compound, space group, theory, calculated band gap Eg [eV], experiment
Ba2SrAu, Cmcm, r2SCAN, 0.00, -
Sr2Cu2CmRuO9, P3m1, HSE06, 1.23, -
BiY3O6, "Cmc21, No. 36", HSE06, 2.73, -
Cu2SiTe3, Imm2, HSE06, 0.00, -
Ni3FeCa2Ge4, "P-4m2, No. 115", r2SCAN, 0.00, -
Ag2CdSiTe4, I-42m, HSE06, 1.11, -
Ir6RuHf, "P4/mmm, No. 123", HSE06, 0.00, -
La6C2NS3, "C2/m, No. 12", r2SCAN, 0.00, -
PuMgCsTe3, "Cmcm, No. 63", HSE06, 1.77, -
EuInBr3, Cmcm, HSE06, 2.53, -
Gd2Mn3Sb4S12, P-1, HSE06, 1.73, -
ordered Cd0.5Zn0.5Se0.5S0.5, "P3m1, No. 156", GW (G0W0 from r2SCAN), 2.54, "Cd0.5Zn0.5Se0.5S0.5 (wurtzite, P63mc): band gap = 2.45 eV (film, 300 K, optical transmission)"